HSE06 hybrid DFT run on TiWSeS3, freestanding sheet finished: theoretical band gap = 0.00 eV
r2SCAN meta-GGA run on LaY3Ge2Mo2O16 (C2), (010) in-plane biaxial strain of +1.5% finished: theoretical band gap = 2.60 eV
PBEsol+DMFT run on B2 MnNi, (001) in-plane biaxial strain of -0.5% finished: theoretical band gap = 0.00 eV [observed: unstrained MnNi (L1_0, P4/mmm): band gap = 0 eV (a metal, no gap)]
HSE06 hybrid DFT run on Al4CoRu3 (I4/mmm), (110) in-plane biaxial strain of +1.5% finished: theoretical band gap = 0.00 eV
HSE06 hybrid DFT run on RuCrSb2 (Pmc21) finished: theoretical band gap = 0.00 eV
MVS run on USSe (Pnma) (remark: doubtful: the run may have ended in a false, metastable or unconverged electronic or spin state) finished: theoretical band gap = 0.00 eV
HSE06 hybrid DFT run on Li2O (Pnma), +0.75% uniaxial strain along [001] finished: theoretical band gap = 7.47 eV [observed: unstrained Li2O (Fm-3m): band gap = 8.0 eV (single crystal)]
r2SCAN+rVV10 run on C40 NbSi2 finished: theoretical band gap = 0.00 eV [observed: band gap = 0 eV (a metal, no gap)]
SG4 run on AgPt5Se (P4/mmm) finished: theoretical band gap = 0.00 eV
r2SCAN meta-GGA run on Ta4Nb2C3 (P3m1) finished: theoretical band gap = 0.00 eV
HSE06 hybrid DFT run on NbWAl10 (P312) finished: theoretical band gap = 0.00 eV
DFT-LDA run on HfPbS3 (R3c), (0001) in-plane biaxial strain of -1.6% finished: theoretical band gap = 0.96 eV
HSE06 hybrid DFT run on Al2B3P4As (R3m), (0001) in-plane biaxial strain of -1% finished: theoretical band gap = 0.92 eV
PBEsol+SOC run on Fe (Fm-3m), parallel magnetic moments finished: theoretical band gap = 0.00 eV [observed: Fe (Im-3m): band gap = 0 eV (a metal, no gap)]
r2SCAN meta-GGA run on Ti5Si (R32) finished: theoretical band gap = 0.00 eV
HSE12 run on Sn2Cu2Te3 (P21/c) finished: theoretical band gap = 0.00 eV
GW (G₀W₀@r2SCAN) run on triclinic Mo2Ag2O7, (100) in-plane biaxial strain of +2% finished: theoretical band gap = 3.72 eV [observed: unstrained Mo2Ag2O7 (P-1): band gap = 2.63 eV (diffuse reflectance)]
r2SCAN50 run on TlMoOCl4 (C2), uniaxial [001] strain of +2% finished: theoretical band gap = 4.52 eV
HSE06 hybrid DFT run on Ga3Mg3Si2SbO14 (P321) finished: theoretical band gap = 4.71 eV
OFR2 run on AsO (Cmc21), under an applied pressure of 4.5 GPa finished: theoretical band gap = 0.00 eV
HISS run on NbCo6Cu5 (Cmmm), on the lattice of NbCo6Al5 finished: theoretical band gap = 0.00 eV
DFT-LDA run on Pt2NiCo2 (R3m) finished: theoretical band gap = 0.00 eV
r2SCANh run on Pt2K4Te3Se (Cm), (100) in-plane biaxial strain of +1.6% finished: theoretical band gap = 1.57 eV
SG4 run on Mo6W (C2/m), (001) in-plane biaxial strain of -0.8% finished: theoretical band gap = 0.00 eV